With HSE03, we obtain for S₂SeSnTeZr in Cm, #8 a computed energy band gap of 0.00 eV.
With PET-MAD-S 1.6 (machine-learned potential), we obtain for SrMg2Ir4Si4 in I-42m (-1% uniaxial strain along [100]) a strain energy per atom of 1.158 meV atom⁻¹ and a uniaxial tensile stress (negative in compression) of -1.978 GPa.
Calculations on Mg2CdHgTe4 in I-4 (-3% biaxial strain in the (001) plane) with GLLB-SC yield a harmonic average of the effective mass of holes over crystal directions of 0.332 mₑ.
Calculations on O₆P₄S in P2₁/c, #14 (external pressure of 1 GPa) with r2SCAN+D3(BJ) yield a unit-cell parameter a of 8.062 Å, a length of lattice vector b of 8.867 Å, a c lattice constant of 9.209 Å, a density ρ of 2.542 g cm⁻³, a mean distance to the closest neighbouring atom of 1.646 Å and a shortest P–neighbor distance in the first coordination shell of 1.592 Å.
With SevenNet-l3i5 (machine-learned potential), we obtain for a two-dimensional (2D) nanosheet of C₁₂Li a formation energy from the elements of -0.12 eV atom⁻¹.
Calculations on BMoW in P4/mbm, #127 with DFT-r2SCAN yield a cell volume per atom of 12.2 Å³/atom.
With MACE-MPA-0 (machine-learned potential), we obtain for C₄Mo₂TaW in P3m1, #156 (-1% (0001) biaxial strain) a cell volume per atom of 10.5 Å³/atom.
With DFT-PBEsol, we obtain for α-W (-1% strain applied along the [110] axis) a near-Fermi-level density of states (DOS, window half-width ≈ 0.2 eV) of 0.460 states/eV per atom, a mean Fermi speed of 8.083 10⁵ m/s, a strain energy per atom of 2.252 meV atom⁻¹ and a uniaxial tensile stress (negative in compression) of -4.260 GPa.
With DFT-r2SCAN, we obtain for GeMnO₃ ilmenite (-1% (0001) biaxial strain) a net magnetization of 0.00 μB/atom.
With rVV10, we obtain for C9H7P3 in P-1 (+1% biaxial strain in the (001) plane) a harmonic average of the effective mass of holes over crystal directions of 1.851 mₑ, a strain energy per atom of 0.108 meV atom⁻¹ and an average in-plane stress (tensile positive) of 0.162 GPa.
Calculations on Ag₂S₂Sr in I4₁/amd, #141 (+1.5% strain applied along the [100] axis) with DFT-HSE06 yield a computed energy band gap of 3.12 eV.
With PBEsol+D3, we obtain for Bi₂Sb₂SeTe₅ in Cm, #8 (remark: doubtful: the gap is so narrow that the bands may be inverted) a harmonic average of the effective mass of holes over crystal directions of 0.180 mₑ.
With GLLB-SC, we obtain for AuGeInS₂Se₂ in C2, #5 (-0.8% strain applied along the [100] axis) a harmonic average of the effective mass of holes over crystal directions of 0.338 mₑ.
With v2-sregTM, we obtain for WNb3S7Te in Pm a computed energy band gap of 0.00 eV.
With DFT-HSE06, we obtain for Nb3MoAs6 in Cm (at 6 GPa) a computed energy band gap of 0.00 eV.
Calculations on Bi₈O₈STe₃ in P4/mmm, #123 with DFT-r2SCAN yield a unit-cell parameter a of 5.598 Å, a c lattice constant of 12.62 Å, a density ρ of 9.296 g cm⁻³, a mean distance to the closest neighbouring atom of 2.545 Å, a shortest O–neighbor distance in the first coordination shell of 2.332 Å and a first-shell O bond distance (max.) of 2.341 Å.
With DFT-PBEsol, we obtain for Fe5Pt4Ni in Pmmm (+3.6% biaxial strain in the (001) plane, other dimensions held) a near-Fermi-level density of states (DOS, window half-width ≈ 0.2 eV) of 0.715 states/eV per atom, a spin polarisation of the electronic states near the Fermi level of -42.42 %, a largest atomic spin magnetic moment of 3.000 μ_B, a strain energy per atom of 51.35 meV atom⁻¹ and an average in-plane stress (tensile positive) of 15.98 GPa.
Calculations on Al2Te3 in Imm2 with DFT-HSE06 yield a computed lowest direct bandgap of 1.796 eV. Measurements on Al2Te3 (wurtzite, P63mc) find an optical gap of 2.2 eV (300 K).
With DFT-PBEsol, we obtain for ZrTaV4 in I212121 a formation energy from the elements of -0.02 eV atom⁻¹.
Calculations on Cu₂S₄SnZn in P4̄2c, #112 with DFT-PBEsol yield a cell volume per atom of 19.4 Å³/atom. In the lab, Cu2S4SnZn (I-4) shows a volume of 20.02 Å³/atom (293 K, diffraction).
With r2SCAN+rVV10, we obtain for Cd4MnSe4Te in I-4 a me* of 0.09 mₑ.
Calculations on Co₂InMn in Fm3̄m, #225 with HSE12 (remark: doubtful; without LO-TO splitting) yield an ω_max(Γ) of 216 cm⁻¹.
Calculations on Zn2PbSe4 in I-4 with MACE-MPA-0 (machine-learned potential) yield a cell volume per atom of 27.3 Å³/atom.
Calculations on BBrO₃Sn₂ in P321, #150 with WC yield a computed energy band gap of 2.50 eV.